tetragonal NbPt (P4/mmm, no. 123) / DFT (LDA) / bulk modulus K: 271 GPa
rhombohedral Cu$_2$PdSn$_4$ (R$\bar{3}$m, no. 166) / SevenNet-0 (machine-learned potential) / lowest optical phonon frequency at Γ (imaginary shown as negative): 53.15 cm⁻¹
hexagonal Co$_3$Ni$_2$Pd (P$\bar{6}$m2, no. 187) / DFT-r2SCAN (remark: without LO-TO splitting) / highest-frequency Γ mode without LO–TO splitting: 291 cm⁻¹
rhombohedral Bi$_2$GeTe$_4$ (R$\bar{3}$m, no. 166) / DFT (LDA) (remark: without LO-TO splitting) / highest-frequency Γ mode without LO–TO splitting: 153 cm⁻¹ [experiment: highest zone-centre phonon 152 cm⁻¹ (single crystal, 300 K, Raman scattering)]
triclinic Ba$_2$Ga$_2$NbO$_{10}$Ta (P$\bar{1}$, no. 2), (001) biaxial strain, ε$_∥$ = +2.4%, ε$_⊥$ = 0 / DD-r²SCANH+SOC / theoretical direct band gap: 5.613 eV
orthorhombic CuNbRhW (Pmm2, no. 25) / DFT-PBEsol (remark: without LO-TO splitting) / highest-frequency Γ mode without LO–TO splitting: 241 cm⁻¹
Li2MgBr2Cl2 (Cmmm) / DFT-PBEsol / static dielectric constant κ: 11
monoclinic Al$_5$As$_2$P$_2$Sb (C2, no. 5) / r²SCAN+D4 / mean electronic dielectric constant ε$_∞$: 8.411 / direction-averaged n(0): 2.900
IrCu3 (I4/mmm) / DFT-PBEsol (remark: without LO-TO splitting) / highest-frequency Γ mode without LO–TO splitting: 246 cm⁻¹
Al4AsSb3 (P-4m2) / SCAN0 / theoretical bandgap energy: 2.3 eV
hexagonal In$_2$RbSe$_4$Tl (P$\bar{6}$m2, no. 187), biaxially strained by +2% in the (10$\bar{1}$0) plane / DFT-r2SCAN (remark: without LO-TO splitting) / highest-frequency Γ mode without LO–TO splitting: 205 cm⁻¹
rhombohedral BeCd$_4$Te$_5$ (R3m, no. 160), ε_[0001] = -1%, uniaxial / DFT-r2SCAN / lattice constant a: 4.522 Å / c-axis length: 55.25 Å / density: 5.585 g/cm^3 / average nearest-neighbor distance ⟨d$_{NN}$⟩: 2.716 Å / min. Te–1NN distance: 2.417 Å / d$_{max}$ from Te to its first coordination shell: 2.818 Å
hexagonal Al$_3$Pd$_2$Y (P6/mmm, no. 191), biaxially strained by +3% in the (10$\bar{1}$0) plane / DFT-PBEsol / lowest optical phonon frequency at Γ (imaginary shown as negative): 107.7 cm⁻¹
monoclinic HgMg$_2$S$_3$TeZn (Cm, no. 8) / DFT-r2SCAN / static dielectric constant κ: 10
monoclinic CaSb$_2$ (P2$_1$/m, no. 11) / DFT (LDA) / formation energy per atom: -0.7 eV atom⁻¹
tetragonal BaEu$_4$Sc (P4/mmm, no. 123) / DFT-r2SCAN / density of states within about 0.2 eV of the Fermi energy: 1.242 states/eV per atom / spin polarization near the Fermi level: 36.89 % / shear modulus (VRH average): 8.26 GPa / VRH-averaged elastic modulus E: 20.86 GPa / elastic modulus C$_{11}$: 21.77 GPa / elastic modulus C$_{12}$: 8.01 GPa
rhombohedral Cl$_2$Pb$_2$Te (R$\bar{3}$m, no. 166) / r²SCAN+rVV10 / formation energy per atom: -1.0 eV atom⁻¹
rhombohedral BiO$_{12}$Y$_6$ (R$\bar{3}$, no. 148), ε_[0001] = -1.6%, uniaxial / DFT (LDA) / density of states within about 0.4 eV of the Fermi energy: 0.575 states/eV per atom
cubic InPdTi$_6$ (Pm$\bar{3}$, no. 200) / DFT-r2SCAN (remark: doubtful: the average over energy may be far from the value at the Fermi level itself, and can even change the other way) / density of states within about 0.2 eV of the Fermi energy: 1.139 states/eV per atom
monoclinic AuInTe$_4$ (C2/m, no. 12), biaxially strained by +3% in the (001) plane / DFT-PBEsol / density of states within about 0.2 eV of the Fermi energy: 0.575 states/eV per atom / elastic strain energy: 19.72 meV/atom / avg. in-plane stress (+ = tension): 3.417 GPa
RbNaSb2S4 (C2) / DFT-PBEsol / bulk modulus K: 18 GPa
trigonal GaNaS$_2$ (P$\bar{3}$m1, no. 164), cell parameters taken from NaAlS$_2$ / DFT-HSE06 / theoretical direct band gap: 3.018 eV
tetragonal Ga$_4$GeS$_2$Si (I$\bar{4}$, no. 82) / DFT-PBEsol / shear modulus (VRH average): 35.86 GPa / VRH-averaged elastic modulus E: 90.75 GPa / maximum phonon frequency at Γ (simulation cell): 386.9 cm⁻¹ / energy of mixing ΔE$_{mix}$ (reference states: Ga$_2$GeS and Ga$_2$SiS, both in space group I$\bar{4}$2d): 0.365 meV/atom / polycrystalline Poisson's ratio ν (Hill average): 0.265 / v$_L$ (polycrystal): 5.133 km/s
rhombohedral ILi$_4$N (R$\bar{3}$m, no. 166) / DFT-PBEsol / shear modulus (VRH average): 23.29 GPa / VRH-averaged elastic modulus E: 57.71 GPa / elastic modulus C$_{11}$: 70.48 GPa / elastic modulus C$_{12}$: 29.65 GPa / elastic modulus C$_{13}$: 16.06 GPa